Calculated properties

Task: estimate the DFT-r2SCAN result for Be2(BO3)(OH) (space group Pbca).
Answer: atomic volume 8 Å³ per atom
In the lab, it shows a volume of 8.25 Å³/atom (diffraction).

Q: What does DFT-r2SCAN give for Y2IrGa (space group P4/mmm)?
A: The atomic volume is 21 Å³ per atom.

Q: What does r2SCAN+rVV10 give for PdIrTe6 (space group R-3)?
A: The atomic volume is 25 Å³ per atom.

Q: What does DFT-r2SCAN give for La3Y4 (space group I4/mmm)?
A: The atomic volume is 36 Å³ per atom.

Task: estimate the DFT-r2SCAN result for Zr2PdGa3 (space group Cm).
Answer: atomic volume 17 Å³ per atom

Q: What does r2SCAN+rVV10 give for MgGa2Se4 (space group I-42m)?
A: The atomic volume is 25 Å³ per atom.

Task: estimate the DFT-r2SCAN result for MgNi9Sb2 (space group P4/mmm).
Answer: atomic volume 12 Å³ per atom

Task: estimate the r2SCAN+rVV10 result for Ba2Cu2S3 (space group C2/m).
Answer: atomic volume 25 Å³ per atom

Task: estimate the DFT-r2SCAN result for Cs3HoF6 (space group C2/m).
Answer: atomic volume 24 Å³ per atom

Task: estimate the DFT-r2SCAN result for Sc8RhGa3 (space group P6_3mc).
Answer: atomic volume 20 Å³ per atom

Q: What does r2SCAN+rVV10 give for SO2Cl2 (space group Fdd2)?
A: The atomic volume is 21 Å³ per atom.

Q: What does DFT-r2SCAN give for PrNd2Pm3N6 (space group C2/m)?
A: The atomic volume is 17 Å³ per atom.

Task: estimate the DFT-r2SCAN result for Fe3PdP2 (space group Pmc2_1).
Answer: atomic volume 12 Å³ per atom

Task: estimate the r2SCAN+rVV10 result for Li2NpSnBr8 (space group P-1).
Answer: atomic volume 31 Å³ per atom

Q: What does DFT-r2SCAN give for Ca2EuIrO6 (space group R-3)?
A: The atomic volume is 13 Å³ per atom.

Task: estimate the r2SCAN+rVV10 result for AgInAl4Se8 (space group C2).
Answer: atomic volume 25 Å³ per atom